rhombohedral AgAsO3 (R-3c) by MACE-MPA-0 (machine-learned potential) => volume 15.9 Å³ per atom; vs experiment: AgAsO3 (Pca21): volume 13.57 Å³/atom (diffraction)
KPd2O3 (R-3m), neutral O vacancy, 24-atom cell, from the pure elements by DFT (PBEsol) => formation energy 2.26 eV